Task: estimate the PET-OMat-S (machine-learned potential) result for defect chalcopyrite CdAl2Te4 (space group I-4) (+3% biaxial strain in the (001) plane).
Answer: atomic volume 34.7 Å^3/atom

Q: What does revPBE give for hexagonal CdS (space group P6₃/mmc)?
A: The atomic volume is 21.7 Å^3/atom.
In experiments on CdS (F-43m), the volume is 24.81 Å³/atom (diffraction).

Task: estimate the PBE+U result for trigonal NaMnFeF₆ (space group P321).
Answer: atomic volume 13.8 Å^3/atom

Q: What does PET-OMAD-S (machine-learned potential) give for rock-salt PbSe (space group Fm-3m)?
A: The atomic volume is 28.4 Å^3/atom.
In experiments on it, the volume is 28.45 Å³/atom (120 K, diffraction).

Task: estimate the PET-OMat-S (machine-learned potential) result for monoclinic Pt₃Cd₃SnSb (space group Pm) (+2% biaxial strain in the (100) plane).
Answer: atomic volume 21.4 Å^3/atom

Task: estimate the GGA-PBEsol result for tetragonal TiTaRu₂ (space group P4/mmm) (+0.5% biaxial strain in the (001) plane).
Answer: atomic volume 14.8 Å^3/atom

Q: What does GGA-PBE give for trigonal ordered Sn₀.₂Si₀.₈C (space group P3m1) (-1% uniaxial strain along [0001])?
A: The atomic volume is 11.6 Å^3/atom.

Q: What does SevenNet-l3i5 (machine-learned potential) give for Hf3GeO8 (space group P-43m)?
A: The atomic volume is 10.8 Å^3/atom.

Q: What does rigid-ion Morse (force field) give for sillimanite (Al₂SiO₅) (space group Pnma) (+1.6% biaxial strain in the (100) plane)?
A: The atomic volume is 10.2 Å^3/atom.
In experiments on unstrained Al2SiO5 (Pnma), the volume is 10.37 Å³/atom (diffraction).

Task: estimate the WC result for tetragonal Cd₂PbGeAs₄ (space group I4̄).
Answer: atomic volume 27.7 Å^3/atom

Q: What does PET-OMat-S (machine-learned potential) give for Na2Mn2AsSb (space group P4mm) (-2.25% biaxial strain in the (001) plane) (remark: doubtful: it relaxed to a cell whose proportions differ from the given one's by over 8%)?
A: The atomic volume is 19.9 Å^3/atom.

Q: What does PET-OMat-S (machine-learned potential) give for monoclinic ordered Cd₀.₇₅Zn₀.₂₅Te₀.₅Se₀.₅ (space group Pm) (-1.5% biaxial strain in the (001) plane)?
A: The atomic volume is 30.8 Å^3/atom.

Q: What does PBE+D3(BJ) give for orthorhombic Bi₂S₃ (space group Pnma) (-1% uniaxial strain along [010])?
A: The atomic volume is 24.1 Å^3/atom.
In experiments on unstrained Bi2S3 (Pnma), the volume is 25.11 Å³/atom (diffraction).

Task: estimate the vdW-DF-C09 result for tetragonal TaVSe₅ (space group I4mm) (at 4 GPa) (remark: doubtful: it relaxed to a cell whose proportions differ from the given one's by over 8%).
Answer: atomic volume 32.0 Å^3/atom

Task: estimate the GGA-PBEsol result for PbRuO3 (space group Pm-3m) (at 2.5 GPa).
Answer: atomic volume 12.0 Å^3/atom

Task: estimate the SevenNet-l3i5 (machine-learned potential) result for monoclinic In₈N₇As (space group Cm).
Answer: atomic volume 17.4 Å^3/atom